According to r2SCAN+rVV10, RbTlAg2Cl6 [R3] has a cell volume per atom of 27 Å3/atom.

At the r²SCAN level, CeSbN [P4/nmm] shows a cell volume per atom of 22 Å3/atom.

At the r²SCAN level, Ba5Ir2 [C2/c] shows a cell volume per atom of 38 Å3/atom.

According to r2SCAN+rVV10, C36H26Br2N2O8 [P-1] has a cell volume per atom of 10 Å3/atom.

According to r2SCAN+rVV10, K3NaU2Se6 [C2/m] has a cell volume per atom of 29 Å3/atom.

According to r²SCAN, BiSc3N2 [P63/mmc] has a cell volume per atom of 15 Å3/atom.

According to r2SCAN+U, Sr2NiTeO6 [P21/c] has a cell volume per atom of 12 Å3/atom. Measurements on Sr2NiTeO6 (C2/m) find a volume of 12.33 Å³/atom (diffraction).

According to r²SCAN, Ag4Ga5Al [P2/m] has a cell volume per atom of 17 Å3/atom.

At the r²SCAN level, SrMn4S8 [R-3m] shows a cell volume per atom of 23 Å3/atom.

According to r²SCAN, Sr2Pt4Sb3As [P-4m2] has a cell volume per atom of 23 Å3/atom.

At the r2SCAN+rVV10 level, Na7USe6 [R3] shows a cell volume per atom of 27 Å3/atom.

At the r2SCAN+rVV10 level, Tl2PbHfSe4 [C2/c] shows a cell volume per atom of 28 Å3/atom. When it is measured, the volume is 27.82 Å³/atom (296 K, diffraction).

According to r²SCAN, Y4Ni3In16 [P4/mmm] has a cell volume per atom of 22 Å3/atom.

According to r2SCAN+rVV10, CdSn2O2BrCl [Cm] has a cell volume per atom of 22 Å3/atom.

At the r²SCAN level, Cr2Ni9As [P-1] shows a cell volume per atom of 11 Å3/atom.

According to r²SCAN, FePd2 [I4/mmm] has a cell volume per atom of 14 Å3/atom.

At the r2SCAN+rVV10 level, Tl2HgSnCl4 [C2/m] shows a cell volume per atom of 29 Å3/atom.

At the r2SCAN+U level, quadruple perovskite LuCu3Fe4O12 shows a cell volume per atom of 10 Å3/atom. In experiments on it, the volume is 9.74 Å³/atom (300 K, diffraction).

At the r²SCAN level, W4BeB3 [Pmm2] shows a cell volume per atom of 11 Å3/atom.

At the r2SCAN+rVV10 level, In4As3S [I-42m] shows a cell volume per atom of 29 Å3/atom.

At the r2SCAN+rVV10 level, Pb2ThCl8 [Cm] shows a cell volume per atom of 27 Å3/atom.

According to r2SCAN+U+rVV10, Tl2AgMnBr6 [C2/m] has a cell volume per atom of 29 Å3/atom.

According to r²SCAN, NaScP2O7 [P21/c] has a cell volume per atom of 13 Å3/atom. Measurements on it find a volume of 13.09 Å³/atom (293 K, diffraction).

At the r²SCAN level, Hf9Mo4Si [P63/mmc] shows a cell volume per atom of 20 Å3/atom.